Sr2TiSnO6 (space group P4/mmm, No. 123) by rigid-ion Morse (force field) => cell volume per atom 12.8 Å3/atom
cubic SrTiO3 (space group Pm-3m), at 4.5 GPa by rigid-ion Morse (force field) => cell volume per atom 11.8 Å3/atom; vs measured: SrTiO3 (Pm-3m) at ambient pressure: volume = 11.91 Å³/atom (diffraction)
B1 PbTe by MACE-MPA-0 (machine-learned potential) => cell volume per atom 35.4 Å3/atom; vs measured: volume = 33.90 Å³/atom (diffraction)
PtNi5 (space group Pmmm, No. 47) by PET-OMat-S (machine-learned potential) => cell volume per atom 11.7 Å3/atom
Ta7W (space group Im-3m), +4.5% biaxial strain in the (001) plane by DFT-PBE => cell volume per atom 18.5 Å3/atom
ordered MoSe1.25S0.75 (space group Cm, No. 8), uniaxially strained by +0.5% along [010] by PET-MAD-S 1.6+D3(BJ) (machine-learned potential) => cell volume per atom 19.8 Å3/atom
BaGa2As2 (space group P2_1/c, No. 14), under 3 GPa pressure by DFT-PBEsol => cell volume per atom 23.7 Å3/atom; vs measured: BaGa2As2 (P21/c) at ambient pressure: volume = 25.62 Å³/atom (200 K, diffraction)
CuInSSe (space group I2_12_12_1, No. 24) by MACE-MPA-0 (machine-learned potential) => cell volume per atom 23.6 Å3/atom
Ag2Bi (space group P6/mmm, No. 191) by DFT-PBE => cell volume per atom 22.8 Å3/atom
K2TaBiO6 (space group P4/mmm) by DFT-PBE => cell volume per atom 14.2 Å3/atom
HfTa3C4 (space group Pm-3m, No. 221), under 2.5 GPa pressure by DFT-r2SCAN => cell volume per atom 11.3 Å3/atom
trigonal Se (space group P3_221, No. 154), +1.6% isotropic strain within the (0001) plane by PBE+D3(BJ) => cell volume per atom 25.0 Å3/atom; vs measured: unstrained Se (P3121): volume = 26.10 Å³/atom (diffraction)
Ta2O5 (space group Pbam) by SevenNet-l3i5+D3(BJ) (machine-learned potential) => cell volume per atom 17.0 Å3/atom; vs measured: Ta2O5 (Pmmm): volume = 12.73 Å³/atom (diffraction)
CuSn3 (space group C2/m, No. 12), under 4 GPa pressure by DFT-PBEsol => cell volume per atom 21.5 Å3/atom
antimonselite (Sb2Se3), +2% isotropic strain within the (100) plane by PBE+D3(BJ) => cell volume per atom 27.0 Å3/atom; vs measured: unstrained Sb2Se3 (Pnma): volume = 26.92 Å³/atom (diffraction)
rutile PdF2 (space group P4_2/mnm, No. 136) by CHGNet 0.3.0 (machine-learned potential) (remark: doubtful: it relaxed to a cell whose proportions differ from the given one's by over 8%) => cell volume per atom 13.8 Å3/atom; vs measured: volume = 13.64 Å³/atom (diffraction)
VTiO3 (space group Pm-3m, No. 221), under 4 GPa pressure by PET-OMat-S (machine-learned potential) => cell volume per atom 11.2 Å3/atom
Ti3VO8 (space group P-4m2, No. 115), uniaxially strained by -1.6% along [001] by PET-OMat-S (machine-learned potential) => cell volume per atom 11.6 Å3/atom
SnSi4CGe4 (space group R3m, No. 160) by DFT-PBE => cell volume per atom 21.1 Å3/atom
TaSbO5 (space group Cmcm, No. 63) by DFT-PBE => cell volume per atom 18.6 Å3/atom
MgZnAl4O8 (space group F-43m), -3% uniaxial strain along [001] by rigid-ion Morse (force field) => cell volume per atom 9.3 Å3/atom
W3MoS2Se6 (space group P3m1, No. 156), +0.8% isotropic strain within the (0001) plane by CHGNet 0.3.0+D3(BJ) (machine-learned potential) => cell volume per atom 19.5 Å3/atom
ordered W0.5Mo0.5Te2 (space group Cm, No. 8) by PBE+D3(BJ) => cell volume per atom 24.4 Å3/atom
ZrTaVSi6 (space group P2, No. 3) by DFT-PBEsol => cell volume per atom 14.4 Å3/atom
Mg3B2VO8 (space group Pmc2_1, No. 26) by PBE+U => cell volume per atom 9.9 Å3/atom
ordered In0.25Ga0.75Se (space group P3m1, No. 156) by SevenNet-l3i5+D3(BJ) (machine-learned potential) => cell volume per atom 25.7 Å3/atom
TiAl (space group P4/nmm, No. 129), uniaxially strained by +2% along [110] by RPBE => cell volume per atom 17.0 Å3/atom
CsCl-type RhAl, under 15 GPa pressure by DFT-PBEsol => cell volume per atom 12.5 Å3/atom
cubic ZnS by Stillinger-Weber (force field) => cell volume per atom 19.8 Å3/atom; vs measured: volume = 19.84 Å³/atom (diffraction)
Hf3Zr2S5Te5 (space group P3m1, No. 156), +0.5% isotropic strain within the (0001) plane by r2SCAN+D3(BJ) => cell volume per atom 26.6 Å3/atom
TiPtSe4 (space group P2/m, No. 10) by rVV10 => cell volume per atom 22.7 Å3/atom
Cs2ZnS2 (space group Ibam, No. 72) by PET-OMat-S (machine-learned potential) => cell volume per atom 33.4 Å3/atom